Computed values

r2SCAN meta-GGA run on Zn3Se2S [Cc] finished: E_form = -0.89 eV/atom
r2SCAN meta-GGA run on Ti2Mn [Fd-3m] finished: E_form = -0.06 eV/atom
r2SCAN meta-GGA run on Ga2Hf5N3 [R-3m] finished: E_form = -1.37 eV/atom
r2SCAN meta-GGA run on ScAu [Pm-3m] finished: E_form = -0.86 eV/atom [observed: formation enthalpy -152 kJ/mol]
r2SCAN+U run on CuV2(PO4)3 [C2] finished: E_form = -2.32 eV/atom
HSE06 hybrid DFT run on AgIn3P2Te2 [P-4m2] finished: E_form = -0.35 eV/atom
HSE06 hybrid DFT run on cadmium orthosilicate (Cd2SiO4) [R-3] finished: E_form = -1.89 eV/atom
r2SCAN+rVV10 run on ordered CuBSe1.5S0.5 [C2] finished: E_form = -0.26 eV/atom
r2SCAN meta-GGA run on Tm2Sn2O7 [Fd-3m] finished: E_form = -2.88 eV/atom
r2SCAN meta-GGA run on SrAgGe2 [Cmcm] finished: E_form = -0.38 eV/atom
r2SCAN+rVV10 run on ordered Mg0.5Hg0.5Te [P-4m2] finished: E_form = -0.58 eV/atom
r2SCAN meta-GGA run on Cu2CdSiTe2S2 [Fmm2] finished: E_form = -0.38 eV/atom
r2SCAN meta-GGA run on Sn2ZnTb [P4/nmm] finished: E_form = -0.50 eV/atom
r2SCAN meta-GGA run on Ag6MnTaSe8 [F-43m] finished: E_form = -0.34 eV/atom
r2SCAN meta-GGA run on Ni5Fe2Zr2 [C2/m] finished: E_form = -0.32 eV/atom
HSE06+D3 run on silicon(IV) selenide (SiSe2) [I-42d] finished: E_form = -0.49 eV/atom [observed: SiSe2 (Ibam): formation enthalpy -180 kJ/mol (298 K, thermochemical tables)]